Calculated properties

We ran LDA on neutral antisite silicon on the nickel sublattice in tetragonal TiNiSi2 (P4/mmm) (32-atom supercell) and found that its mean outward relaxation of the nearest neighbours around the defect is 0.053 angstrom and its greatest distance moved by any host atom is 0.196 angstrom.
When tetragonal BaSr3Ag8As8 (I4/mmm) is calculated with PBE, the electronic density of states near the Fermi level (within about 0.4 eV) is 0.352 states/eV per atom and the mixing enthalpy with respect to I4/mmm BaAg2As2 and I4/mmm SrAg2As2 is 3.118 meV per atom.
We ran HSE06@PBE on a (11-20) slab of trigonal MgZn2S2Se (P3m1) (thickness t = 7.9 Å) and found that its E_vac − E_CBM is 3.4 eV.
When a neutral missing niobium atom in cubic BaSrNb2O6 (Fm-3m) (relative to the pure elements, supercell of 30 atoms) is calculated with MACE-MPA-0 (machine-learned potential), the energy of formation is 2.4 eV.
We ran rigid-ion Morse (force field) on a (110) slab of tetragonal Mg3ZnO4 (P4/mmm) (thickness t = 8.5 Å) and found that its surface formation energy is 1.1 J/m².
When a neutral N-on-Si antisite in ZnSiN2 (P3m1) (36-atom cell, from the pure elements) is calculated with PET-OMat-S (machine-learned potential), the energy of formation is 3.2 eV.
When the (001) surface of CrB (Cmcm) (5.8 Å film) is calculated with PET-OMat-S (machine-learned potential), the surface formation energy is 3.9 J/m².
When a phosphorus substitutional on oxygen (next to 1 Ti and 2 Zr) in orthorhombic zirconium titanate (ZrTiO4) (Pmc2_1) (substituted fraction x = 1/16) is calculated with PBEsol, the total spin moment per cell is 1 μB and the highest spin moment of any atom is 0.415 μB.
We ran PBEsol on a neutral missing oxygen atom (site 1 of 2) in tetragonal HfZrSi2O8 (I-4m2) (relative to the pure elements, supercell of 36 atoms) (remark: doubtful: it includes the strain energy of another functional's geometry) and found that its energy of formation is 5.9 eV.
When monoclinic Sn2Ge3 (Cm) is calculated with PET-OMat-S (machine-learned potential), the compression modulus is 47 GPa.
We ran rev-vdW-DF2 on a free-standing 2D crystal of orthorhombic chromium sulfur bromide (CrSBr) (Pmmn) (2-layer-thick film) and found that its highest spin moment of any atom is 2.888 μB.
We ran HSE06@PBE on a (110) slab of tetragonal aluminium tantalate (AlTaO4) (I4_1md) (thickness t = 9.2 Å) and found that its E_vac − E_CBM is 4.1 eV.
We ran PET-OMat-S (machine-learned potential) on a neutral Mg vacancy (6-fold site) in Mg3Sb2 (C2/m) (under -2% of biaxial strain in the (10-10) plane, 30-atom cell, Mg-rich) and found that its energy of formation is 1.5 eV.
We ran PBEsol on a (11-20) slab of hexagonal GaVC2 (P6_3mc) (thickness t = 8.2 Å) and found that its surface formation energy is 2.0 J/m².
We ran PBE on O substituting for N (site 2 of 2) in δ-MoN (P63mc) (12.5% O) and found that its electronic density of states near the Fermi level (within about 0.4 eV) is 0.387 states/eV per atom.
We ran SevenNet-0 (machine-learned potential) on triclinic YScGeSiO7 (P1) and found that its Voigt–Reuss–Hill shear modulus is 50.65 GPa, its Young's modulus E in the Hill approximation is 134.4 GPa, its maximum zone-centre phonon frequency ω_max of the modelled cell is 938.4 cm⁻¹, its mixing enthalpy with respect to Cm Y2GeSiO7 and Cm Sc2GeSiO7 is -3.438 meV per atom, its Poisson's ratio from the Hill-averaged bulk and shear moduli is 0.327 and its longitudinal sound velocity vl (polycrystalline) is 6.995 km s⁻¹.
When K2PdBr3Cl (Amm2) is calculated with rSCAN, the average electron effective mass is 0.77 m₀.
We ran PET-OMat-S (machine-learned potential) on a calcium substitutional on gadolinium in rhombohedral GdYSb2 (R-3m) (substituted fraction x = 1/7) and found that its substitution energy is 0.7 eV.
We ran PBE on a (10-10) slab of hexagonal RhCo (P6_3/mmc) (thickness t = 6.9 Å) and found that its average nearest-neighbour interatomic distance is 2.521 angstrom, its height difference between the highest and lowest nuclei in the film is 5.878 angstrom and its minimum nearest-neighbour distance is 2.485 angstrom.
We ran PBE on a neutral hydrogen interstitial defect in rhombohedral nickel monoxide (NiO) (R-3m) (28-atom supercell) (remark: doubtful: the moment doesn't fit the electron count, so bands are partly filled on this k-mesh) and found that its calculated widest DOS gap near the Fermi level EF is 0.678 eV and its calculated highest occupied to lowest unoccupied eigenvalue gap is 0.000 eV. When undoped NiO (R-3m) is measured, the band gap is 3.5 eV (4 K, optical reflectivity).
When orthorhombic WMo2VS8 (Pmm2) is calculated with PBE+D3(BJ), the formation energy from the elements is -1.0 eV/atom.
When cubic Cs4BrCl3 (Im-3m) is calculated with PBEsol, the static dielectric constant ε0 is 9.
We ran MACE-MPA-0 (machine-learned potential) on triclinic MgGe2O5 (P-1) and found that its formation energy from the elements is -2.1 eV/atom.
When cubic LiMgFe4O8 (F-43m) is calculated with PBEsol (remark: not the ground state; doubtful: the run may have ended in a false, metastable or unconverged electronic or spin state), the density ρ is 4.473 g cm⁻³, the average nearest-neighbour interatomic distance is 1.965 angstrom, the length of lattice vector a is 8.282 angstrom, the average distance from Li to its 4 nearest neighbors is 1.965 angstrom and the average distance from Mg to its 4 nearest neighbors is 1.970 angstrom.
When trigonal Ga4Se3S (P3m1) is calculated with r2SCAN+D3(BJ), the length of lattice vector a is 3.711 angstrom and the c lattice constant is 31.83 angstrom.
We ran PBE on a (100) slab of tetragonal Zn5S2Se2Te (I-4m2) (thickness t = 6.1 Å) and found that its ionisation energy is 5.2 eV.
We ran TPSS on orthorhombic Y3BiO4SeS (Amm2) (remark: doubtful: it includes the strain energy of another functional's geometry) and found that its mixing enthalpy with respect to Amm2 Y3BiO4Se2 and Amm2 Y3BiO4S2 is 2.812 meV per atom.
When a (11-20) slab of NiAs-type PtSb (P6_3/mmc) (thickness t = 10.6 Å) is calculated with PBE, the electronic density of states near the Fermi level (within about 0.2 eV) is 0.537 states/eV per atom.
We ran r2SCAN on an yttrium substitutional on vanadium in orthorhombic VTiSi2 (Cmmm) (substituted fraction x = 1/8) and found that its substitution energy is -0.1 eV.
When HfNbW2O8 (Pmmm) is calculated with PBEsol, the electronic density of states near the Fermi level (within about 0.4 eV) is 0.489 states/eV per atom.
When tetragonal Ga4PAs2Sb (P-42m) is calculated with PET-OMat-S (machine-learned potential), the c44 is 48.12 GPa, the Poisson's ratio from the Hill-averaged bulk and shear moduli is 0.232, the Vickers hardness (empirical model) is 5.650 GPa, the longitudinal sound velocity vl (polycrystalline) is 4.673 km s⁻¹, the polycrystalline transverse sound velocity is 2.759 km s⁻¹ and the Debye temperature ΘD from the average sound velocity is 313.1 K.
We ran PBEsol on a neutral Ni-on-Fe antisite (next to 6 Fe and 6 Ni) in NiFe (Fmmm) (32-atom cell, Ni-rich) and found that its energy of formation is -0.2 eV.